DFT results

| compound | space group | system | theory | remark | result | expt. |
|---|---|---|---|---|---|---|
| BaMg5Au2 | Immm | In substituting for Mg (2-fold site), 1 in 20 | r²SCAN | - | substitution energy E_sub -0.2 eV | - |
| neptunyl fluoride | R-3m, No. 166 | sheet, number of layers: 1 | HISS | - | conduction-band effective mass 6.23 m0 | - |
| IrPt3Ge4 | Pm, No. 6 | neutral Pt vacancy (site 2 of 3), 32 atoms per supercell, pure elements as reference | GGA-PBEsol | - | E_form 1.5 eV | - |
| Ge3Si2C | P3m1, No. 156 | (11-20) surface, film thickness 9.2 Å | GAM | - | IP 4.4 eV | - |
| SnSb2Te4 | R-3m, No. 166 | substitutional Pt on the Sb site, on 1 of 8 sublattice sites | r2SCAN+rVV10 | - | a-axis length 4.298 Å; c-axis length 41.51 Å; average bond length at the dopant site (6 nearest neighbors) 2.793 Å; relative change in volume per atom -2.938 % | - |
| Na2CdBr4 | Cmmm | - | DD-r2SCANH | - | calculated bandgap 5.9 eV | - |
| BaHfN2 | P4/nmm, No. 129 | substitutional In on the Hf site, on 1 of 8 sublattice sites | HSE | doubtful: the run may have ended in a false, metastable or unconverged electronic or spin state | calculated width of the largest electronic gap close to EF 2.265 eV; total magnetic moment per cell 1 μ_B; maximum atom-resolved spin moment 0.245 μ_B | undoped BaHfN2 (P4/nmm): band gap = 2.17 eV (polycrystal, optical absorption edge) |
| YScCS | R3m, No. 160 | substitutional N on the C site, on 1 of 13 sublattice sites | HSE | - | calculated width of the largest electronic gap close to EF 0.377 eV; calculated highest occupied to lowest unoccupied eigenvalue gap 0.000 eV | - |
| Pt3Pd2Cu | P-3m1, No. 164 | (10-10) surface, film thickness 9.4 Å | EAM (force field) | - | surface energy 2.3 J/m^2 | - |
| Ni2AuCu | P4mm | (110) surface, 3.8 Å film | HSEsol | - | calculated bandgap 0.0 eV | - |
| 1T'-molybdenum ditelluride | - | sheet, 2-layer slab | HSE06+D3(BJ) | - | calculated bandgap 0.0 eV | MoTe2 (1T', P21/m): optical gap = 0.06 eV (monolayer, mechanically exfoliated, approximate, FTIR absorption) |
| Hf4NbC5 | I4/m, No. 87 | (100) surface, film thickness 7.2 Å | GGA-PBEsol | - | surface energy 2.7 J/m^2 | - |